Calculated properties

Formula; Symmetry; Case; Theory; Remark; Result; observed
ordered Ba0.5Sr0.5ZrO3; Amm2; (001) biaxial strain, ε = +1%; GGA-PBEsol; -; "maximum first-shell O–neighbour separation r_max 2.128 Å; (001) out-of-plane strain -0.757 %"; -
ordered Ba0.5Sr0.5Ga2Te4; C2; +1.5% uniaxial deformation along [001]; HSE06@PBE; -; calculated minimum direct band gap 1.266 eV; -
ZnTe; P6_3mc; +0.5% uniaxial deformation along [0001]; r2SCANh; -; calculated energy band gap 2.50 eV; unstrained ZnTe (cubic, F-43m): band gap = 2.28 eV (300 K, direct)
Zn4Se3Te; Cm; -; HSE06@PBE; -; calculated minimum direct band gap 1.871 eV; -
CSi3; P-4m2; -; GFN1-xTB (tight binding); -; density of states at the Fermi level 0.095 states/eV per atom; -
ScNbO4; P-4m2; -; GGA-PBE; -; formation enthalpy -2.94 eV/atom; -
Sr2ZnN2; I4/mmm; (001) biaxial strain, ε = +2%; GGA-PBEsol; -; (001) out-of-plane strain -0.742 %; -
Zr2Si4C3Ge3; P3m1; -; GGA-PBE; -; DOS near EF (about ±0.4 eV) 0.300 states/eV per atom; -
Al2NP; P3m1; (0001) biaxial strain, ε = -2.4%; GGA-PBE; -; "E(ε) − E(0) 12.39 meV per atom; mean in-plane stress (negative in compression) -5.421 GPa"; -
PbCdSSe; R3m; -; GGA-PBE; -; calculated minimum direct band gap 0.894 eV; -
YSc2AlN4; R-3m; -; r²SCAN; -; "calculated density 4.753 g/cc; mean nearest-neighbour (NN) spacing 2.230 Å; lattice parameter a 3.190 Å; cell length c 31.13 Å; average distance from the Al site to its 6 nearest neighbors 2.155 Å"; -
CsCl-type FeAl; -; (001) biaxial strain, ε = +0.8%; EAM (force field); without LO-TO splitting; highest phonon wavenumber at q = 0 (without LO–TO splitting) 264 cm^-1; -
MoFe2Al; I4/mmm; (001) biaxial strain, ε = +1.5%; GGA-PBEsol; -; (001) out-of-plane strain -1.088 %; -
CdSb; P4/mmm; at the lattice parameters of InSb; GGA-PBEsol; doubtful; average Fermi velocity 9.827 10⁵ m/s; -
Ta2NbMoC4; R3m; -; PET-OMat-S (machine-learned potential); -; V/N 11.1 Å³ per atom; -
MgIn3; Pm-3m; -; CHGNet 0.3.0 (machine-learned potential); -; "polycrystalline longitudinal elastic wave velocity vl 2.132 km s⁻¹; S-wave velocity of the polycrystalline material 0.377 km s⁻¹; Debye temperature derived from elastic moduli 43.40 K"; -
H4MnO2BrCl; Cm; +1.5% uniaxial deformation along [010]; HSE; -; net magnetization 0.56 Bohr magnetons per atom; -
ordered PbS0.5Se0.5; P4/nmm; -; r2SCAN+rVV10; -; directionally averaged hole effective mass (harmonic mean) 0.135 mₑ; -
CoAl3; P4/mmm; -; PET-OMat-S (machine-learned potential); -; lowest Γ-point phonon frequency excluding acoustic modes (imaginary reported as negative) 176.4 cm^-1; -
MoVC2; P-3m1; -; GGA-PBEsol; -; "DOS near EF (about ±0.2 eV) 0.720 states/eV per atom; average Fermi velocity 3.102 10⁵ m/s; isotropically averaged Drude plasma energy 5.002 eV; in-plane Drude plasma frequency 4.977 eV; free-carrier plasma energy in the c direction 5.053 eV; ⟨ρλ⟩ (orientational average) 7.353 10⁻¹⁶ Ω m²"; -
ordered NiAs0.5Sb0.5; Cm; -; LDA; doubtful: it includes the strain energy of another functional's geometry; formation enthalpy -0.29 eV/atom; -
Ti2Zr2MoC5; R3m; (0001) biaxial strain, ε = +3%; MACE-MPA-0 (machine-learned potential); -; V/N 11.9 Å³ per atom; -
SnSrHf2O6; Pmm2; -; GGA-PBE; -; "calculated density 7.551 g/cc; mean nearest-neighbour (NN) spacing 2.145 Å; lattice parameter a 4.119 Å; b 8.305 Å; average distance from the Sn site to its 12 nearest neighbors 2.964 Å"; -
In4NPAs2; Pm; -; PET-OMAD-S (machine-learned potential); -; "Voigt–Reuss–Hill shear modulus 27.81 GPa; Hill-averaged Young's modulus 73.22 GPa; Poisson's ratio (Voigt–Reuss–Hill average) 0.316; theoretical Vickers hardness (Hv, empirical model) 4.199 GPa; polycrystalline longitudinal elastic wave velocity vl 4.267 km s⁻¹; S-wave velocity of the polycrystalline material 2.211 km s⁻¹"; -
ordered GeS0.5Se0.5; -; atomically thin sheet; GGA-PBE; -; calculated minimum direct band gap 1.096 eV; -
TaW2N3; P-6m2; (0001) biaxial strain, ε = -2%; GGA-PBE; -; (0001) out-of-plane strain 1.293 %; -
ordered Al0.75In0.25As; P-43m; -1% uniaxial deformation along [110]; r²SCAN; -; "E(ε) − E(0) 0.808 meV per atom; applied uniaxial stress (σ > 0 for tension) -1.082 GPa"; -
NaZnHBr2; Pmmm; -; MACE-MPA-0 (machine-learned potential); -; formation enthalpy -0.85 eV/atom; -
ordered Na0.8Li0.2H; I4/mmm; -; r²SCAN; -; conduction-band effective mass 0.57 mₑ; -
ZrSiC2; P6_3mc; -; PET-OMat-S (machine-learned potential); -; V/N 13.6 Å³ per atom; -
CeB6; Pm-3m; +1% uniaxial deformation along [111]; PBEsol+D3(BJ); -; V/N 9.6 Å³ per atom; unstrained CeB6 (Pm-3m): volume = 10.14 Å³/atom (298 K, diffraction)
ordered In0.4Ga0.6P0.4As0.6; Imm2; -4.5% uniaxial deformation along [001]; GGA-PBEsol; -; calculated energy band gap 0.39 eV; -